TaV3Zn2C2 in P3m1; PBEsol; volume per atom: 12.3 Å³ per atom
PbSn2SiO8 in C2/m; AM05; computed energy band gap: 0.24 eV
CoRhReSi in F-43m, on the lattice of MnRhCoSi; HISS; min. optical phonon freq. at Γ (imag. as negative): 225.8 cm⁻¹
SnMoW in I4/mmm, +1% biaxial strain in the (001) plane, other dimensions held; PBEsol; min. optical phonon freq. at Γ (imag. as negative): 61.57 cm⁻¹
Rh4VTa3 in I4/mmm; r2SCAN; computed energy band gap: 0.00 eV
4H-stannic sulfide, +1.8% shear strain between [0001] and [1-100]; rVV10 (remark: without LO-TO splitting); highest-frequency Γ mode without LO–TO splitting: 330 cm⁻¹ [expt.: unstrained SnS2 (P-3m1): highest zone-centre phonon = 339 cm⁻¹ (single crystal, room-temperature far-infrared reflectivity)]
Hf2Ru in P4/mmm; r2SCAN; electronic density of states near the Fermi level (within about 0.4 eV): 0.680 states/eV per atom
Ta2AlScO8 in Cmmm; HSE06; computed energy band gap: 4.01 eV
AlInGaZr in Pmmm; LDA; min. optical phonon freq. at Γ (imag. as negative): 75.19 cm⁻¹
CaRbCsH4 in I4mm; r2SCAN+D4 (remark: without LO-TO splitting); highest-frequency Γ mode without LO–TO splitting: 1112 cm⁻¹
AgPt2Ir in Pmmm; PBEsol; mass density: 18.99 g/cm^3; ⟨dNN⟩: 2.708 Å; lattice constant a: 2.745 Å; b lattice parameter: 3.933 Å; lattice constant c: 5.592 Å; average distance from the Ag site to its 12 nearest neighbors: 2.795 Å
InZnSm2 in P4/mmm; HSE06 (remark: doubtful: the cells may be in different spin or electronic states, so their differences needn't come from the stated change); net spin moment: 3.07 μB per atom